PBEsol run on (110) Se4 V5 surface (space group I4/m), film thickness 6.5 Å finished: work function Φ = 3.7 eV
PBEsol run on Co1 Cu1 Ni2 Pt4 (space group P4mm), point defect Pd_Ni (site 2 of 2), 25% Pd doping finished: a-axis length = 2.693 Å, c = 14.61 Å, mean dopant–neighbour distance over the 12 closest atoms = 2.696 Å, lattice volume change on a per-atom basis = 1.963 %
LDA run on In6Bi2SbSe3 (space group C2/m) (remark: doubtful: the cell and its end members may not have kept one structure) finished: alloy formation enthalpy from the P4/mmm parent compounds In2SbSe and In2BiSe = -0.026 meV/atom
r2SCAN+D3(BJ) run on (100) Al1 Ca1 Mg1 Pt2 surface (space group I-4m2), film thickness 8.2 Å finished: work function Φ = 3.7 eV
r2SCAN+rVV10 run on Co4 Ni3 (space group Immm) finished: average DOS within approximately ±0.2 eV of the Fermi level = 0.794 states/eV per atom, degree of spin polarisation around EF = -66.42 %, maximum site-projected spin moment = 1.990 μB
optB88-vdW run on (100) C3 Si2 W1 surface (space group Imm2), film thickness 7.6 Å (remark: doubtful: it includes the strain energy of another functional's geometry) finished: E_surf = 2.1 J/m²
HSE06 run on Li1 Nb3 O8 (space group Cmcm), point defect Pb_Li, site fraction 1/4 finished: substitution energy = 3.0 eV
rSCAN run on B1 C1 Mg4 (space group P3m1) (remark: doubtful: it includes the strain energy of another functional's geometry) finished: alloy formation enthalpy from the P-3m1 parent compounds Mg2B and Mg2C = -171.7 meV/atom
PBEsol run on (110) Co1 Ge1 Ru1 Ti1 surface (space group F-43m), film thickness 4.2 Å finished: mean distance to the closest neighbouring atom = 2.384 Å, film thickness measured between the outermost atomic centers = 2.225 Å, minimum atomic pair distance r_min = 2.335 Å
r²SCAN run on double perovskite Ca2NiWO6 finished: maximum site-projected spin moment = 1.685 μB [expt.: ordered moment = 1.94 μB (for Ni, 10 K, neutron powder diffraction)]
HSE06 run on (110) As1 Mo1 P1 surface (space group C2/m), film thickness 5.9 Å finished: calculated E_gap = 0.0 eV
r²SCAN run on Cl3 In1 K1 (space group R-3), point defect Pb_In (site 2 of 2), 12.5% Pb doping finished: a-axis length = 7.739 Å, c = 18.05 Å, mean dopant–neighbour distance over the 6 closest atoms = 2.911 Å, lattice volume change on a per-atom basis = -0.217 %
HSE06 run on SbVO4 (space group P21/c), (001) surface, 10.3 Å film (remark: not the ground state) finished: IP = 5.6 eV
HSE06 run on Al2 B1 P3 (space group Cm), neutral point defect Al_P (site 2 of 6), 72-site supercell, all Δμ = 0 relative to the elemental phases (remark: doubtful: it includes the strain energy of another functional's geometry) finished: E_f = 3.0 eV
PBEsol run on (110) HC2N3 surface (space group Cmc2_1), film thickness 11.6 Å finished: calculated minimum direct band gap = 3.349 eV
PBEsol run on TiW2Mn, (110) film, about 9 Å thick finished: a-axis length = 4.320 Å, cell parameter along the b axis = 6.109 Å, mean distance to the closest neighbouring atom = 2.565 Å, separation of the outermost nuclei along the surface normal = 6.597 Å
HISS run on A15 Mo3Al (space group Pm-3n) finished: average DOS within approximately ±0.4 eV of the Fermi level = 0.348 states/eV per atom
r²SCAN run on (110) Ag1 Sc1 Y1 Zn1 surface (space group F-43m), film thickness 4.9 Å finished: mean distance to the closest neighbouring atom = 2.811 Å, film thickness measured between the outermost atomic centers = 3.135 Å, minimum atomic pair distance r_min = 2.754 Å
rVV10 run on Se2 Te1 (space group C2/m), freestanding sheet, 3L finished: EA = 4.6 eV
PBEsol run on As2 In3 Sb1 (space group P-3m1), neutral point defect Sb_As, calculated in a cell of 24 atoms finished: average DOS within approximately ±0.4 eV of the Fermi level = 0.484 states/eV per atom
HISS run on (11-20) Al2 Mo1 N4 W1 surface (space group P3m1), film thickness 7.5 Å (remark: doubtful: it includes the strain energy of another functional's geometry) finished: E_surf = 1.6 J/m²
mBEEF run on (100) Ba1 Ga2 In1 Zn1 surface (space group Imm2), film thickness 11.3 Å (remark: doubtful: it includes the strain energy of another functional's geometry) finished: E_surf = 0.7 J/m²
HSE06 run on (100) Mo10 W1 surface (space group C2/m), film thickness 14.3 Å finished: calculated E_gap = 0.0 eV
r²SCAN run on Ag1 Pd2 Sb1, (110)-cut slab, thickness ≈ 9 Å, indices referred to the ordered cell, Li substituted for the outermost Ag (remark: doubtful) finished: average DOS within approximately ±0.2 eV of the Fermi level = 0.375 states/eV per atom